DFT results

CoIn2 (space group I4/mmm) by SevenNet-0 (machine-learned potential) => formation energy 0.1 eV atom⁻¹
InBNAs (space group R3m) by PBEsol => formation energy -0.1 eV atom⁻¹
orthorhombic F₇MnTlZr (space group Cmcm) by PBE+U => formation energy -3.4 eV atom⁻¹
Ru4PbSi3 (space group R3) by r2SCAN+rVV10 => formation energy -0.2 eV atom⁻¹
cubic LuSe (space group F4̄3m) by LDA => formation energy -1.2 eV atom⁻¹
monoclinic PtSe₄Ti (space group P2/m) by rVV10 => formation energy -0.6 eV atom⁻¹
monoclinic CGe₄Si₄Sn (space group Cm) by LDA (remark: doubtful: it includes the strain energy of another functional's geometry) => formation energy 0.2 eV atom⁻¹
trigonal AlGaInSb₃ (space group P3m1) by PBE => formation energy -0.1 eV atom⁻¹
SnGe2SeTe2 (space group P3m1) by r2SCAN+rVV10 (remark: doubtful: it includes the strain energy of another functional's geometry) => formation energy -0.2 eV atom⁻¹
paraelectric LiNbO₃ by r²SCAN (remark: doubtful: it includes the strain energy of another functional's geometry) => formation energy -2.8 eV atom⁻¹; vs expt.: LiNbO3 (hexagonal, R3c): formation enthalpy -1365.2 kJ/mol, or -2.8299 eV/atom (298 K)
orthorhombic MnNi₆Pt (space group Pmm2) by r²SCAN (remark: doubtful: it includes the strain energy of another functional's geometry) => formation energy -0.1 eV atom⁻¹
tetragonal PtTi₂Zn (space group P4mm) by LAK (remark: doubtful: it includes the strain energy of another functional's geometry) => formation energy -0.6 eV atom⁻¹
tetragonal AgTi₂ (space group I4/mmm) by r²SCAN => formation energy -0.1 eV atom⁻¹; vs expt.: formation enthalpy -6.901 kJ/mol (powder, direct synthesis calorimetry)
monoclinic Ge₂NiSi₂Ti (space group C2) by PBEsol => formation energy -0.2 eV atom⁻¹
monoclinic AgAu₃In₂ (space group C2/m) by PBEsol => formation energy -0.1 eV atom⁻¹
orthorhombic Fe₃Ni₂ (space group Immm) by r²SCAN (remark: doubtful: it includes the strain energy of another functional's geometry) => formation energy 0.0 eV atom⁻¹
GaInO3 (space group Cm) by MACE-MPA-0+D3(BJ) (machine-learned potential) => formation energy -1.8 eV atom⁻¹
monoclinic NiPd₂PtSi₄ (space group Pm) by PET-OMat-S (machine-learned potential) => formation energy -0.5 eV atom⁻¹
monoclinic HfO₂ by PBE => formation energy -3.6 eV atom⁻¹; vs expt.: formation enthalpy -1117.6 kJ/mol, or -3.861 eV/atom (monoclinic, 298 K, combustion calorimetry)
TiSiC2 (space group P3m1) by SCAN (remark: doubtful: it includes the strain energy of another functional's geometry) => formation energy 0.3 eV atom⁻¹
Hf3TiAl2C2 (space group P-6m2) by PET-MAD-S 1.6 (machine-learned potential) => formation energy -0.8 eV atom⁻¹
tetragonal BrIIn₂O₂ (space group P4mm) by PBE+D3(BJ) => formation energy -1.1 eV atom⁻¹
CsRbZrBr3I3 (space group C2) by PBE => formation energy -1.8 eV atom⁻¹
NaLaSn2O6 (space group Amm2) by PBEsol => formation energy -2.2 eV atom⁻¹